We ran GGA-PBEsol on fergusonite LaNbO4 (C2/c) and found that its average volume per atom is 13.6 Å^3/atom. Experimentally, it has a volume of 13.85 Å³/atom (diffraction).
We ran r²SCAN on VAu<sub>3</sub>S<sub>3</sub>Se (R3m) and found that its hole conductivity effective mass (directional harmonic mean) is 0.495 m_0.